We ran r2SCAN+rVV10 on GeI2Cl2 (C2/c, no. 15) and found that its bulk elastic modulus is 7 GPa.

We ran r2SCAN+DMFT at 600 K with a fixed double counting, paramagnetic on AlCr3B4 (Pmmm, no. 47) and found that its DMFT gap in the paramagnetic phase is 0.0 eV, its DMFT mass renormalization is 1.30, its γ per formula unit (DMFT) is 12.0 mJ/(mol K²), its largest instantaneous local magnetic moment along one axis from DMFT is 1.88 μ_B and its maximum single-axis long-lived local moment of the paramagnetic phase from DMFT is 0.30 μ_B.

When rocksalt ZnSe is calculated with r2SCAN meta-GGA, the V/N is 19 Å^3/atom. Experiment gives ZnSe (F-43m) a volume of 22.76 Å³/atom (diffraction).

When NiErGeSi2 (Cmmm, no. 65) is calculated with r2SCAN meta-GGA, the theoretical density is 7.18 g/cm3, the energy relative to the most stable decomposition products is 19 meV atom⁻¹ and the electronic DOS g(EF) is 0.23 per eV per atom.

We ran r2SCAN meta-GGA on FeCrTeO6 (Cmmm) and found that its magnetic moment is 0.0 μB per atom.

When SbAsSe3 (P21/c, no. 14) (light: 638, lifetime: 1, gap: HSE06, bands: semilocal) is calculated with HSE06, with r2SCAN's spin-orbit correction, the calculated energy gap of the cell's light-absorbing material is 1.67 eV.

When La8GeAs5 (I-4, no. 82) is calculated with r2SCAN+rVV10, the E_f is -1.5 eV atom⁻¹.

When YTa3N6 (P21/m) is calculated with r2SCAN meta-GGA, the E_f is -1.4 eV atom⁻¹.

When PrCuGe2 (Cmcm) is calculated with r2SCAN meta-GGA (remark: 4f moments left out), the magnetic moment is 0.0 μB per atom.

When Mg6TiO8 (Fm-3m) is calculated with r2SCAN+rVV10, the theoretical density is 3.60 g/cm3, the energy relative to the most stable decomposition products is 35 meV atom⁻¹ and the cohesive energy per atom is 5.65 eV atom⁻¹.

We ran r2SCAN+rVV10 on Cd2Hg2TeSe3 (C2, no. 5) and found that its magnetic moment is 0.0 μB per atom.

When the (013) surface of Ti3Mo3B4 (Amm2) is calculated with r2SCAN meta-GGA, the surface energy is 3.3 J m⁻².